Computed values

PbYPS in P4/mmm, tetragonal, (001) in-plane biaxial strain of -4.5%, no out-of-plane cell relaxation / MACE-MPA-0 (machine-learned potential) (remark: without LO-TO splitting) / top zone-centre optical mode 247 1/cm
ZrTe₂ in P3̄m1, trigonal, (0001) in-plane biaxial strain of +2.25%, no out-of-plane cell relaxation / optB88-vdW (remark: without LO-TO splitting) / top zone-centre optical mode 198 1/cm
Ga3AlAs4 in Amm2, at 6 GPa / PET-OMat-S (machine-learned potential) (remark: without LO-TO splitting) / top zone-centre optical mode 384 1/cm
NiPd₂Mn in Pmm2, orthorhombic / PET-OMat-S (machine-learned potential) (remark: without LO-TO splitting) / top zone-centre optical mode 221 1/cm
Ni₃RuGe₂Si₂ in Pm, monoclinic / MACE-MPA-0 (machine-learned potential) (remark: without LO-TO splitting) / top zone-centre optical mode 349 1/cm
TiPbLa₂O₆ in R3̄, rhombohedral / SevenNet-0 (machine-learned potential) (remark: without LO-TO splitting) / top zone-centre optical mode 612 1/cm
trigonal Te in P3₁21, trigonal, (0001) in-plane biaxial strain of +2%, no out-of-plane cell relaxation / PBE+D3+SOC (remark: without LO-TO splitting) / top zone-centre optical mode 136 1/cm; vs experimental value: unstrained Te (hexagonal (trigonal) tellurium, P3121): highest zone-centre phonon = 141.1 cm⁻¹ (Raman)
zinc-blende CdS / PET-OMat-S (machine-learned potential) (remark: without LO-TO splitting) / top zone-centre optical mode 217 1/cm; vs experimental value: CdS (F-43m): highest zone-centre phonon = 246 cm⁻¹ (film, 4.1 nm, 100 K, in situ resonant Raman)
Sc₂LaS₄I in P4/mmm, tetragonal, -3% [100] uniaxial strain, lateral dimensions fixed / PBEsol (remark: without LO-TO splitting) / top zone-centre optical mode 353 1/cm
Hg₃Se₂Te in P6₃mc, hexagonal / PET-OMAD-S+D3(BJ) (machine-learned potential) (remark: without LO-TO splitting) / top zone-centre optical mode 182 1/cm
Ga3Li in Pm-3m / r2SCAN (remark: without LO-TO splitting) / top zone-centre optical mode 319 1/cm
In2AlSb3 in I-4m2, -0.5% biaxial strain in the (001) plane / PBEsol (remark: without LO-TO splitting) / top zone-centre optical mode 307 1/cm